{"formula": "VOF3", "sg": "P2_1/c", "xc": "HSEsol", "calculated minimum direct band gap [eV]": 5.216}
{"formula": "ScNbO4", "sg": "P-4m2", "case": "lattice fixed to that of YNbO4", "xc": "rSCAN", "calculated minimum direct band gap [eV]": 2.461, "measured": "unstrained ScNbO4 (monoclinic wolframite-type, P2/c): band gap = 4.8 eV (powder, UV-vis diffuse reflectance)"}
{"formula": "BC2P", "sg": "Pmm2", "xc": "revPBE", "calculated minimum direct band gap [eV]": 1.039}
{"formula": "PbSnF4", "sg": "C222_1", "case": "+2% (010) biaxial strain", "xc": "HSE06@PBE", "calculated minimum direct band gap [eV]": 4.215, "measured": "unstrained PbSnF4 (fluorite, Fm-3m): band gap = 3.5 eV (quenched to room temperature)"}
{"formula": "PbSb2O6", "sg": "P-31m", "xc": "GGA-PBEsol", "calculated minimum direct band gap [eV]": 2.340}
{"formula": "MgCd2HgTe4", "sg": "Pm", "case": "-1.5% uniaxial strain along [010]", "xc": "PBE+D3(BJ)", "calculated minimum direct band gap [eV]": 0.801}
{"formula": "tetragonal ZrO2", "xc": "MS2", "calculated minimum direct band gap [eV]": 4.565, "measured": "ZrO2 (tetragonal, P42/nmc): smallest direct gap = 5.87 eV (film, nanostructure, 5 nm layers in Al2O3 nanolaminate, Al2O3 absorption subtracted, optical transmission and reflection)"}
{"formula": "SnSi4Ge5", "sg": "I-4m2", "xc": "TPSS", "calculated minimum direct band gap [eV]": 0.233}
{"formula": "HgMg3S3Se", "sg": "P3m1", "xc": "PBE0@PBE", "calculated minimum direct band gap [eV]": 2.907}
{"formula": "SnPbGe3SiN8", "sg": "Pm", "xc": "GGA-PBE", "calculated minimum direct band gap [eV]": 0.651}
{"formula": "W3MoSe8", "sg": "Pmm2", "xc": "GW (G0W0 from PBEsol)", "calculated minimum direct band gap [eV]": 1.460}
{"formula": "PbCdI4", "sg": "P4/mmm", "xc": "PBE0", "remark": "doubtful: the step to a band edge, which was taken from another method's bands, may not hold here", "calculated minimum direct band gap [eV]": 1.591}